First-principles data

Formula; Symmetry; Case; Functional; Remark; Result; experiment
Cr2Se3; P-31c; -; DFT (PBEsol); -; "density of states N(E) averaged over approximately E_F ± 0.4 eV 0.364 states/eV per atom; near-E_F spin polarization 71.46 %; largest local spin magnetic moment μ_spin 2.991 μ_B"; Cr2Se3 (R-3): ordered moment 2.6 μB (for Cr, 6.5 K, quoted from the magnetic structure study of Adachi et al.)
SrAg2GeS3Se; P2; -; r2SCAN meta-GGA; -; computed band-gap energy 0.69 eV; -
trigonal HfO6ScTa; P-31c, trigonal; -; ωB97X; -; computed band-gap energy 10.30 eV; -
monoclinic Nb2Pt2Se5Te3; Pm, monoclinic; -; rev-vdW-DF2; -; density of states N(E) averaged over approximately E_F ± 0.4 eV 0.451 states/eV per atom; -
post-perovskite Ga2O3; -; -; r2SCAN meta-GGA; -; "mass per unit volume 6.714 g/cm^3; mean nearest-neighbour distance 1.956 Å; lattice parameter along the a axis 2.782 Å; unit-cell edge length b 9.266 Å; lattice constant c 7.193 Å; avg. 1NN shell distance (Ga site) 2.108 Å"; Ga2O3 (hexagonal): density 6440 kg/m³
delta-AuSn; P63/mmc; -0.75% uniaxial strain along [0001]; HSE06 hybrid DFT; -; computed band-gap energy 0.00 eV; unstrained AuSn (B8_1, P63/mmc): band gap 0 eV (a metal, no gap)
monoclinic BrCl4InK4; Cm, monoclinic; biaxially strained by -2.4% in the (001) plane; DFT (PBEsol); -; "hole effective mass m_h* harmonically averaged over directions 0.764 m_0; E(ε) − E(0) 4.911 meV/atom; average in-plane normal stress (+ tensile, − compressive) -0.925 GPa"; -
trigonal NbS3SeSn; P3m1, trigonal; -; r2SCAN meta-GGA; -; computed band-gap energy 0.00 eV; -
CdSnO3; R32; -; DFT (PBEsol); -; "arithmetic mean of the Voigt and Reuss shear moduli 48.86 GPa; Young's modulus (Voigt–Reuss–Hill average) 132.4 GPa; C11 242.2 GPa; C12 149.7 GPa; C13 101.8 GPa"; -
orthorhombic AuFe8; Immm, orthorhombic; FM; r2SCAN meta-GGA; -; "density of states N(E) averaged over approximately E_F ± 0.4 eV 0.553 states/eV per atom; near-E_F spin polarization -54.52 %; largest local spin magnetic moment μ_spin 2.952 μ_B"; -
GeSe2; I-42d; +2.4% biaxial strain in the (001) plane, other dimensions held; rVV10; doubtful: it relaxed to a cell whose proportions differ from the given one's by over 8%; "hole effective mass m_h* harmonically averaged over directions 0.366 m_0; E(ε) − E(0) 3.768 meV/atom; average in-plane normal stress (+ tensile, − compressive) 0.854 GPa"; -
cubic Co2W; Fd-3m, cubic; FM; LDA (VWN); -; magnetization M 0.00 μ_B/atom; -